First-principles data

When rock-salt GaP in Fm3̄m, #225 is calculated with MACE-MPA-0 (machine-learned potential), the cell volume per atom is 16.8 Å³/atom. In the lab, GaP (F-43m) shows a volume of 20.24 Å³/atom (diffraction). When trigonal LuY₂Ni₃Sb₃ in P3m1, #156 is calculated with PET-MAD-S 1.6+D3(BJ) (machine-learned potential), the cell volume per atom is 20.4 Å³/atom. When NbZrTi2O8 in Imm2 is calculated with SevenNet-0 (machine-learned potential), the cell volume per atom is 11.8 Å³/atom. We ran PBE on rhombohedral Ni₂HfMnO₆ in R3, #146 (remark: not the ground state) and found that its cell volume per atom is 10.3 Å³/atom. When orthorhombic Al₄NP₂As in Amm2, #38 (at 8 GPa) is calculated with PBEsol, the cell volume per atom is 16.7 Å³/atom. We ran PBEsol on CuAu-type NiPt (spins alternating (110) planes) and found that its cell volume per atom is 12.7 Å³/atom. We ran PBEsol on InBSb2 in P3m1 (at 4.5 GPa) and found that its cell volume per atom is 23.4 Å³/atom. When monoclinic Ge₃Sn in P2₁/m, #11 (+1.6% biaxial strain in the (001) plane) is calculated with PBEsol, the cell volume per atom is 26.2 Å³/atom. When tetragonal TaBi₂SbO₁₀ in P4mm, #99 (at 1.5 GPa) is calculated with WC, the cell volume per atom is 21.4 Å³/atom. We ran PET-OMat-S (machine-learned potential) on Ga2CS in R3m and found that its cell volume per atom is 16.5 Å³/atom. When Zr2GeSiS2 in P-4m2 (-1.6% biaxial strain in the (001) plane) is calculated with BLYP, the cell volume per atom is 18.2 Å³/atom. We ran LDA on rhombohedral SnHfO₃ in R3̄, #148 (+1.5% biaxial strain in the (0001) plane) and found that its cell volume per atom is 15.9 Å³/atom.